Crystal; Space group; System; Functional; Remark; Volume [Å³/atom]; experimental value
KY2BiO6; #146; pressurized to 8 GPa; r²SCAN+D3(BJ); -; 14.4; -
InGa3Al3Sb7; #160; -; DFT (PBEsol); -; 29.7; -
Al2Rh; Pmmm; -; HSE06 hybrid DFT; -; 14.0; -
InAlP2; P-4m2; -; GFN1-xTB (tight binding); -; 23.8; -
MnTe (manganese telluride); #36; -; PET-OMat-S (machine-learned potential); doubtful; 32.3; MnTe (P63/mmc): volume 25.25 Å³/atom (diffraction)
Cu2AlBSe4; I-4; -; DFT (PBEsol); -; 18.8; -
NaBVO4; I-4; -; MACE-MPA-0 (machine-learned potential); -; 12.7; -
Li2ZnSnS3Se; #1; -; PET-MAD-S 1.6 (machine-learned potential); -; 22.2; -
Sb4Se4TeS; #10; -; r²SCAN+D3(BJ); -; 27.5; -
Sc4SiSe3; I4/mmm; -2% uniaxial strain along [100]; r2SCAN meta-GGA; -; 20.1; -
PbSnSeS; Pmm2; +3% biaxial strain in the (100) plane; BEEF-vdW; -; 30.0; -
Ca2AgAuO4; #12; -; HSE06 hybrid DFT; -; 13.8; -